DFT results

| compound | space group | case | functional | remark | result | experimental value |
|---|---|---|---|---|---|---|
| InGa2SbAs2(11-20) surface | #156 | 4.3 Å thin film | DFT-HSE06 | - | electron affinity 3.5 eV | - |
| wurtzite zinc selenide(11-20) surface | #186 | 4.0 Å thin film | DFT (LDA) | - | surface formation energy 0.5 J m⁻² | ZnSe (F-43m): surface energy 0.6 J/m² ((110) face, fracture energy, fracture experiments) |
| wurtzite aluminum arsenide | - | substitutional zinc impurity at the aluminum site (Zn_{Al}), 12.5% Zn doping | DFT-PBE | - | calculated max. energy gap near EF 1.547 eV; calculated energy gap between occupied and unoccupied states 0.000 eV | undoped AlAs (F-43m): band gap 2.16 eV |
| HfWN2 | #187 | - | DFT-r2SCAN | - | density of electronic states g(E) within roughly 0.4 eV on either side of the Fermi level 0.145 states/eV per atom | - |
| AgCoGaO3(100) surface | #31 | 4.0 Å thin film | DFT-PBE | - | magnetization M 0.5 Bohr magnetons per atom | - |
| Pd5InAs | #123 | substitutional cobalt impurity at the palladium site (Co_{Pd}) (12-fold site), 1 out of 20 | DFT-PBEsol | - | substitution energy E_sub 1.6 eV | - |
| TiSnSi8C10 | #160 | - | DFT-PBE | doubtful: the cell and its end members may not have kept one structure | alloy formation enthalpy from the R3m parent compounds SnSi4C5 and TiSi4C5 3.968 meV atom⁻¹ | - |
| AlInSb2 | P4/mmm | - | r2SCAN+D4 | doubtful | density of electronic states g(E) within roughly 0.4 eV on either side of the Fermi level 0.496 states/eV per atom | - |